{"formula": "AlB2-type chromium diboride", "xc": "r²SCANh", "formation energy [eV per atom]": -0.30, "measured": "formation enthalpy -30 kcal/mol (hexagonal)"}
{"formula": "cubic Laves phase LaPt2", "xc": "DFT-r2SCAN", "formation energy [eV per atom]": -1.16}
{"formula": "ThO2", "sg": "Fm-3m", "xc": "rev-vdW-DF2", "formation energy [eV per atom]": -4.08, "measured": "formation enthalpy -1230.5 kJ/mol (single crystal, 298 K)"}
{"formula": "rubidium chlorate", "sg": "R3m", "xc": "B3LYP", "formation energy [eV per atom]": -0.65, "measured": "formation enthalpy -392.4 kJ/mol (298 K)"}
{"formula": "Cr2N", "sg": "P-31m", "xc": "HSE06+D3", "formation energy [eV per atom]": -0.34, "measured": "formation enthalpy -125.52 kJ/mol (298 K)"}
{"formula": "RbSn2Br5", "sg": "I4/mcm", "xc": "revPBE+D3", "formation energy [eV per atom]": -1.08}
{"formula": "C14 HfMn2", "sg": "P63/mmc", "xc": "PET-OMATPES (a learned potential that was trained on r²SCAN), at its own relaxed structure and not DFT's", "formation energy [eV per atom]": -0.15, "measured": "formation enthalpy -60.9 kJ/mol (powder, high-temperature direct synthesis calorimetry)"}
{"formula": "black orthorhombic cesium lead triiodide", "xc": "revPBE", "formation energy [eV per atom]": -1.04, "measured": "formation enthalpy -538.9 kJ/mol (solution calorimetry in DMSO)"}
{"formula": "green phase BaYb2CuO5", "xc": "r²SCAN+U, corrected for spin-orbit coupling", "formation energy [eV per atom]": -2.86}
{"formula": "ZnSb2O6", "sg": "P42/mnm", "xc": "HSEsol", "formation energy [eV per atom]": -1.54}
{"formula": "beryllium iodide", "sg": "I41/acd", "xc": "DFT-PBE", "remark": "it relaxed far from the starting structure", "formation energy [eV per atom]": -0.57, "measured": "BeI2 (phase not stated): formation enthalpy -45.1 kcal/mol (298.15 K)"}
{"formula": "scheelite-type potassium periodate", "xc": "r²SCAN+D4", "formation energy [eV per atom]": -0.79, "measured": "formation enthalpy -467.2 kJ/mol, or -0.807 eV/atom (298 K)"}